DFT results

[GGA-PBEsol] delafossite CuAlO2 [R-3m] (remark: of the electrons alone, at long wavelengths): index of refraction (n) = 2.40, optical anisotropy Δn = 0.361
[revPBE] antifluorite Be2B [Fm-3m]: isotropic shear modulus = 111 GPa, isotropic Young's modulus = 264 GPa, orientation-averaged Poisson's ratio = 0.191, C11 = 256 GPa, C12 = 85.2 GPa, C13 = 85.2 GPa [expt.: shear modulus = 130 GPa (ceramic, contains BeO and BeB2 impurities, some porosity)]
[HSEsol] Ba5Ta4O15 [P-3m1]: static dielectric constant ε_0 = 35 [expt.: static permittivity = 28 (powder, microwave resonator)]
[revPBE+D3] orthorhombic BaSm2CuO5 [Pnma]: volume per atom = 14 Å3/atom [expt.: volume = 14.42 Å³/atom (diffraction)]
[GGA-PBE] tetragonal NdB4 [P4/mbm]: volume per atom = 11 Å3/atom [expt.: volume = 10.56 Å³/atom (diffraction)]
[B3LYP] B2 RuAl: C33 = 314 GPa, C44 = 102 GPa, C66 = 102 GPa
[OFR2] cubic Laves phase LuAl2 [Fd-3m]: a = 7.667 Å [expt.: a = 7.742 Å (Cu2Mg type)]
[HSEsol] Cs2AgInCl6 double perovskite [Fm-3m]: volume per atom = 28 Å3/atom [expt.: volume = 28.68 Å³/atom (213 K, diffraction)]
[r²SCAN0] demicheleite-(Br) (BiSBr): theoretical direct gap E_g^dir = 3.74 eV [expt.: BiSBr (Pnma): smallest direct gap = 2.03 eV (film, photothermal deflection spectroscopy)]
[B3LYP] fluorite-type BaF2 (remark: without LO-TO splitting): highest Γ-point phonon frequency = 234 cm⁻¹ [expt.: highest zone-centre phonon = 240.9 cm⁻¹ (fluorite, single crystal, 300 K, Raman spectroscopy)]
[revPBE] orthorhombic BiCu3O2(SeO3)2Cl [Pmmn] (remark: in its own antiferromagnetic order): net magnetization = 0.0 Bohr magnetons per atom
[vdW-DF2] AlB2-type ZrB2 [P6/mmm]: a = 3.189 Å, c-axis lattice parameter = 3.637 Å [expt.: a = 3.169, c = 3.532 Å (C32)]
[r²SCAN+D4] orthorhombic Sb2S3: a = 11.543 Å, lattice parameter b = 3.840 Å, c-axis lattice parameter = 11.248 Å [expt.: a = 11.311, b = 3.836, c = 11.227 Å (300 K, powder XRD, on the paper's own axes)]
[HSE06+D3] monoclinic CuO (remark: without LO-TO splitting): highest Γ-point phonon frequency = 682 cm⁻¹ [expt.: highest zone-centre phonon = 633.5 cm⁻¹ (monoclinic tenorite, powder, in situ Raman)]
[MS2] 1T-VSe2 [P-3m1]: ΔE_f = -0.8 eV/atom
[HSEsol] Rb2Zn3(SeO3)4 [P21/c]: theoretical band gap E_g = 5.7 eV
[GGA-PBEsol] orthoferrite YbFeO3 [Pnma]: volume per atom = 10 Å3/atom [expt.: volume = 11.01 Å³/atom (diffraction)]
[BEEF-vdW] chalcopyrite CuInTe2: ΔE_f = -0.3 eV/atom [expt.: formation enthalpy = -107.1 kJ/mol]
[r²SCAN] alamosite (PbSiO3): volume per atom = 15 Å3/atom [expt.: volume = 14.79 Å³/atom (diffraction)]
[RPBE] AuSe [C2/m] (remark: it relaxed far from the starting structure): a = 13.489 Å, lattice parameter b = 3.778 Å, c-axis lattice parameter = 6.531 Å, lattice angle β = 96.14 ° [expt.: a = 8.355, b = 3.663, c = 6.262 Å (X-ray diffraction, on the paper's own axes)]
[revTPSS] L12 ZrRh3 [Pm-3m]: compressional wave velocity v_p = 6.10 km s⁻¹, shear-wave speed = 3.42 km s⁻¹, Debye temperature = 457 K [expt.: Debye temperature = 436 K (calorimetric)]
[r²SCAN-L] rhombohedral CsGeI3: volume per atom = 45 Å3/atom [expt.: volume = 42.79 Å³/atom (293 K, diffraction)]
[r²SCAN+rVV10] karrooite (MgTi2O5): C33 = 273 GPa, C44 = 84.1 GPa, C66 = 54.6 GPa
[BLYP] montebrasite (LiAl(PO4)(OH)): ΔE_f = -2.4 eV/atom